{"compound": "tetragonal Al1 Fe2 Mn4 Pb1", "space_group": "I4/mmm", "method": "SevenNet-0 (machine-learned potential)", "volume [Å³ per atom]": 13}
{"compound": "tetragonal Al1 Sb1", "space_group": "P4_2/mnm", "system": "on the lattice of GaSb", "method": "PBEsol", "remark": "without LO-TO splitting", "top optical phonon [cm⁻¹]": 335, "measured": "unstrained Al1 Sb1 (F-43m): highest zone-centre phonon = 319 cm⁻¹ (infrared reststrahlen reflectivity)"}
{"compound": "cubic Al1 Fe1 Ni1 Ti1", "space_group": "F-43m", "system": "+4.5% biaxial strain in the (001) plane, other dimensions held", "method": "WC", "theoretical band gap [eV]": 0.0}
{"compound": "tetragonal Ga1 Ir2 Zn1", "space_group": "I4/mmm", "method": "LDA", "density of states within about 0.4 eV of the Fermi level [states/eV per atom]": 0.307}
{"compound": "BeZn4S5", "space_group": "I-4m2", "system": "-1.2% biaxial strain in the (001) plane", "method": "r²SCAN", "static permittivity": 8}
{"compound": "triclinic Mo1 O6 Sr2 W1", "space_group": "P-1", "method": "HSE06", "volume [Å³ per atom]": 12}
{"compound": "MoSi2-type Au2Al", "space_group": "I4/mmm", "system": "-1% biaxial strain in the (001) plane", "method": "PBEsol+SOC", "density of states within about 0.2 eV of the Fermi level [states/eV per atom]": 0.235, "mean Fermi velocity [10⁵ m/s]": 11.17, "energy relative to the unstrained cell [meV/atom]": 1.640, "mean in-plane stress, positive in tension [GPa]": -1.536}
{"compound": "Sc2TeSe", "space_group": "P-6m2", "system": "+4.5% uniaxial strain along [0001]", "method": "WC", "density of states within about 0.2 eV of the Fermi level [states/eV per atom]": 0.843, "mean Fermi velocity [10⁵ m/s]": 2.795}
{"compound": "open-framework Si (Si24)", "system": "+1.12% shear strain between [010] and [001]", "method": "r²SCAN", "energy relative to the unstrained cell [meV/atom]": 0.312, "shear stress [GPa]": 0.411}
{"compound": "Mn2CoZn", "space_group": "P4mm", "method": "HSE06", "energy of formation [eV per atom]": 0.0}
{"compound": "trigonal Al5 Bi3 In1 P3", "space_group": "P3m1", "method": "PBEsol", "energy of formation [eV per atom]": -0.1}
{"compound": "trigonal La1 Pd2 Sb2 Sr1", "space_group": "P-3m1", "method": "AM05", "theoretical band gap [eV]": 0.0}
{"compound": "low-pressure Mg3BN3", "method": "vdW-DF2", "theoretical smallest direct gap [eV]": 1.585}
{"compound": "tetragonal As4 Be2 Ge1 Sn1", "space_group": "I-4", "method": "PBEsol", "theoretical smallest direct gap [eV]": 0.825}
{"compound": "V2Ir3Ga", "space_group": "P4/mmm", "method": "LDA", "density of states within about 0.2 eV of the Fermi level [states/eV per atom]": 0.814}
{"compound": "Ta4AlC2As", "space_group": "P-6m2", "method": "PBEsol", "density of states within about 0.2 eV of the Fermi level [states/eV per atom]": 0.344, "shear modulus (Hill average) [GPa]": 127.9, "Young's modulus (Hill average) [GPa]": 320.0, "elastic constant C11 [GPa]": 353.3, "elastic constant C12 [GPa]": 106.3, "elastic constant C13 [GPa]": 170.2}
{"compound": "L12 TaRh3", "space_group": "Pm-3m", "system": "-2.4% uniaxial strain along [110]", "method": "HSE06", "volume [Å³ per atom]": 14, "measured": "unstrained TaRh3 (Pm-3m): volume = 14.38 Å³/atom (diffraction)"}
{"compound": "cubic Ge1 Pt1 Sn1", "space_group": "F-43m", "method": "HSE12s", "density of states within about 0.2 eV of the Fermi level [states/eV per atom]": 0.294, "mean Fermi velocity [10⁵ m/s]": 10.10}
{"compound": "trigonal As6 B1 Ga4 In1", "space_group": "P3m1", "system": "on the lattice of InGa4BP6", "method": "r2SCAN0", "theoretical smallest direct gap [eV]": 1.132}
{"compound": "AuAg", "space_group": "R-3m", "method": "PBEsol", "resistivity times mean free path, ρλ (in the basal plane) [10⁻¹⁶ Ω m²]": 8.204, "resistivity times mean free path, ρλ (along c) [10⁻¹⁶ Ω m²]": 9.521}
{"compound": "orthorhombic Al2 Ba1 Se2 Te2", "space_group": "Cccm", "system": "+2% uniaxial strain along [100]", "method": "r²SCAN", "lattice constant a [Å]": 6.650, "lattice constant b [Å]": 11.82, "lattice constant c [Å]": 11.88, "density [g/cm³]": 4.299, "mean distance to the nearest neighbour [Å]": 2.632, "shortest distance from Ba to its first shell of neighbours [Å]": 3.532}
{"compound": "tetragonal Ge2 La2 O1 Y2", "space_group": "I4/mmm", "system": "on the lattice of La2Y2Sn2O", "method": "PBEsol", "remark": "doubtful", "resistivity from phonons at 300 K (in the basal plane) [μΩ cm]": 185.6, "resistivity from phonons at 300 K (along c) [μΩ cm]": 272.3, "electron-phonon coupling constant λ": 0.870, "electrons' mean free path at 300 K [nm]": 1.303}
{"compound": "rhombohedral Bi1 F6 Fr1", "space_group": "R-3", "method": "HSE06", "theoretical band gap [eV]": 5.5}
{"compound": "rhombohedral B2 Fe1 In1 O6", "space_group": "R-3", "system": "-1% uniaxial strain along [11-20]", "method": "HSE06", "remark": "not the ground state", "theoretical band gap [eV]": 3.5}
{"compound": "orthorhombic Ag2 Br1 F3 Pd1", "space_group": "Amm2", "method": "r²SCAN", "energy of formation [eV per atom]": -1.0}
{"compound": "rhombohedral Al2 In3 P4 Sb1", "space_group": "R3m", "system": "+4.5% biaxial strain in the (0001) plane", "method": "LDA", "density of states within about 0.2 eV of the Fermi level [states/eV per atom]": 0.034}
{"compound": "cubic Al1 In1 Ni1 Pd1", "space_group": "F-43m", "method": "r²SCAN", "density of states within about 0.2 eV of the Fermi level [states/eV per atom]": 0.364, "mean Fermi velocity [10⁵ m/s]": 9.077, "Drude plasma energy (mean over directions) [eV]": 7.519, "resistivity times mean free path, ρλ (mean over directions) [10⁻¹⁶ Ω m²]": 8.249}
{"compound": "Cs2MgSnTe4", "space_group": "I-42m", "method": "PET-OMat-S (machine-learned potential)", "lowest optical phonon at the zone centre (negative if imaginary) [cm⁻¹]": 35.94}
{"compound": "cubic N2 Pt1", "space_group": "Pa-3", "system": "+1.5% uniaxial strain along [001]", "method": "r²SCAN", "static permittivity": 20}
{"compound": "B82-Zr2Al", "method": "LAK", "density of states within about 0.2 eV of the Fermi level [states/eV per atom]": 0.839}
{"compound": "orthorhombic Ag1 As1 Na2", "space_group": "Cmcm", "method": "PBEsol", "lowest optical phonon at the zone centre (negative if imaginary) [cm⁻¹]": 62.61, "mean lattice thermal conductivity at 300 K [W/(m K)]": 1.412, "mean lattice thermal conductivity at 300 K with a single isotope of each element [W/(m K)]": 1.414}
{"compound": "cubic As1 Cs1 K2", "space_group": "Fm-3m", "method": "SCAN", "theoretical band gap [eV]": 1.5}